Compound, Space group, System, Theory, Remark, Calculated band gap [eV], experiment
Ba2F6Mg, I4/mmm, -, an optimally tuned hybrid with spin-orbit coupling, -, 11.54, -
Ca2Ge, Pnma, -, DFT-HSE06, -, 0.75, -
LiFeF4, P-1, -, r2SCAN+U, -, 2.75, -
B3H13Mg2, R32, start: r²SCAN, GW (G₀W₀@r2SCAN), -, 9.48, -
K2PdAs2, Cmcm, -, HSEsol, -, 1.58, -
Mn3CSb, R-3m, -, DFT-r2SCAN, -, 0.00, -
Au3RbSe2, P-3m1, -, DFT-HSE06, -, 2.22, -
thallium(III) chloride, P6_3/m, -, DD-RSH-CAM with spin-orbit coupling, -, 4.16, -
Cl2CsF, P4/mmm, -, r2SCAN+rVV10, -, 2.87, -
AlLa3, Cmcm, -, DFT-r2SCAN, -, 0.00, "AlLa3 (P63/mmc): band gap = 0 eV (a metal, no gap)"
Cl5CrTl3, P4/mbm, -, r2SCAN+U+rVV10, -, 2.45, -
metatelluric acid, P2_1/c, -, DFT-HSE06, -, 3.91, -
BaLu2F8, C2/m, -, DFT-HSE06, -, 9.39, -
V2CO, R-3m, no spin, DFT-r2SCAN, -, 0.00, -
NaBa2AgH6, Fm-3m, -, DFT-HSE06, -, 1.84, -
HSe2Y, P2_1/m, -, DFT-HSE06, -, 2.43, -
CsHfKO3, Cmcm, -, DFT-HSE06, -, 5.11, -
Ho4O9Sr3, R3, -, DFT-HSE06, 4f levels left out, 5.17, -
TeO2, P41212, -, DFT-r2SCAN, -, 3.45, TeO2 (Pbca): optical gap = 3.7 eV (optical absorption)
Hg3SSe3Tl2, P-1, -, DFT-HSE06, -, 1.85, -
LaAlF6, Fm-3m, -, r2SCAN0, -, 10.49, -
Cs4BiCl, P4/mmm, -, r2SCAN+rVV10, -, 0.15, -
HfZr2Si3O12, Fddd, -, DFT-r2SCAN, -, 5.30, -
CdZnS2, I-42d, -, r2SCAN+rVV10, -, 1.97, -